Simulation summary

In2O3 (Pnma) | r2SCANh | theoretical bandgap 1.58 eV; vs expt.: In2O3 (Ia-3): band gap 2.95 eV (ceramic, diffuse reflectance)
shcherbinaite (V₂O₅), +3% [001]/[010] shear strain | AM05 | theoretical bandgap 1.66 eV; vs expt.: unstrained V2O5 (orthorhombic layered (Pmmn)): optical gap 2.3 eV (single crystal, 300 K, transmission EELS)